Q: What does r²SCAN+D3(BJ) give for triclinic ordered In0.125Ga0.875Te0.25Se0.75 (space group No. 1)?
A: The computed largest spacing between adjacent energy levels near the Fermi level is 0.656 eV and the computed HOMO-LUMO gap is 0.656 eV.

Task: estimate the HSE06 hybrid DFT result for tetragonal Cd3SnSe4 (space group No. 121).
Answer: computed largest spacing between adjacent energy levels near the Fermi level 1.591 eV and computed HOMO-LUMO gap 1.591 eV

Q: What does HSE06 hybrid DFT give for trigonal LiYMo3O8 (space group No. 156)?
A: The computed largest spacing between adjacent energy levels near the Fermi level is 2.532 eV and the computed HOMO-LUMO gap is 2.532 eV.

Q: What does SCAN give for Te substituting for I in Bi2Se2ClI (space group P3m1) (1 in 4)?
A: The computed largest spacing between adjacent energy levels near the Fermi level is 0.549 eV and the computed HOMO-LUMO gap is 0.000 eV.

Task: estimate the DFT (PBEsol) result for tetragonal CaCu2GeS4 (space group No. 121).
Answer: computed largest spacing between adjacent energy levels near the Fermi level 1.182 eV and computed HOMO-LUMO gap 1.182 eV

Task: estimate the vdW-DF2 result for a substitutional Br impurity at the Se site (Br_Se) in orthorhombic BaYAgS2Se (space group No. 63) (1 of 6 replaced).
Answer: computed largest spacing between adjacent energy levels near the Fermi level 1.665 eV and computed HOMO-LUMO gap 0.000 eV

Task: estimate the r²SCAN+D4 result for orthorhombic Ga7P3As4 (space group No. 44).
Answer: computed largest spacing between adjacent energy levels near the Fermi level 1.467 eV and computed HOMO-LUMO gap 1.467 eV

Q: What does M06-SX give for monoclinic AuAgF5 (space group No. 15)?
A: The computed largest spacing between adjacent energy levels near the Fermi level is 2.219 eV and the computed HOMO-LUMO gap is 0.000 eV.

In the lab, Rb2SnCl6 (Fm-3m) shows an optical gap of 4.42 eV (powder, diffuse reflectance).
Q: What does DFT (PBEsol) give for vacancy-ordered double perovskite Rb2SnCl6 (space group No. 225)?
A: The computed largest spacing between adjacent energy levels near the Fermi level is 2.452 eV and the computed HOMO-LUMO gap is 2.452 eV.

Experiment gives undoped SnS1.2Se0.8 (alloy, P-3m1) an optical gap of 1.71 eV (300 K, piezoreflectance).
Q: What does RS-DDH give for a neutral S vacancy (site 1 of 3) in Sn5S6Se4 (space group P-3m1) (45-atom cell)?
A: The computed largest spacing between adjacent energy levels near the Fermi level is 1.482 eV and the computed HOMO-LUMO gap is 1.482 eV.

In experiments on undoped GeI2 (P-3m1), the band gap is 2.59 eV (optical measurement).
Q: What does HSE06 hybrid DFT give for a neutral I interstitial in GeI2 (space group R-3m) (36-atom cell)?
A: The computed largest spacing between adjacent energy levels near the Fermi level is 1.076 eV, the computed HOMO-LUMO gap is 0.666 eV, the net spin magnetization integrated over the cell is 1 μB and the maximum local spin moment is 0.455 μB.

Task: estimate the HSE06 hybrid DFT result for a substitutional B impurity at the Si site (B_Si) (site 11 of 11) in monoclinic ordered Ge0.3125Si0.6875 (space group No. 8) (1 of 22 replaced) (remark: doubtful: the cell isn't fully relaxed).
Answer: computed largest spacing between adjacent energy levels near the Fermi level 0.854 eV and computed HOMO-LUMO gap 0.000 eV

When undoped Mg3N2 (anti-bixbyite, Ia-3) is measured, the band gap is 2.8 eV.
Q: What does DFT (PBEsol) give for a substitutional In impurity at the Mg site (In_Mg) in anti-bixbyite Mg3N2 (1 of 24 replaced)?
A: The computed largest spacing between adjacent energy levels near the Fermi level is 1.257 eV and the computed HOMO-LUMO gap is 0.000 eV.

When Ga0.25Al0.75N (alloy, P63mc) is measured, the band gap is 5.2 eV (film, doped, 295 K, photoluminescence).
Q: What does DFT-LDA give for a substitutional Ge impurity at the Ga site (Ge_Ga) in monoclinic ordered Ga0.25Al0.75N (space group No. 9) (1 of 4 replaced)?
A: The computed largest spacing between adjacent energy levels near the Fermi level is 3.083 eV and the computed HOMO-LUMO gap is 0.000 eV.

When undoped Sr2SnO4 (Cmce) is measured, the optical gap is 4.6 eV (roughly, at an unstated temperature, by optical absorption).
Q: What does HSE06 hybrid DFT give for S substituting for O (4-fold site) in Sr2SnO4 (space group Cmce) (1 in 16)?
A: The computed largest spacing between adjacent energy levels near the Fermi level is 3.589 eV and the computed HOMO-LUMO gap is 3.589 eV.

Q: What does HSE06 hybrid DFT give for a substitutional P impurity at the O site (P_O) (4-fold site) in monoclinic La2Ni2O5 (space group No. 15) (1 of 20 replaced) (remark: doubtful: the run may have ended in a false, metastable or unconverged electronic or spin state)?
A: The computed largest spacing between adjacent energy levels near the Fermi level is 1.707 eV and the computed HOMO-LUMO gap is 1.707 eV.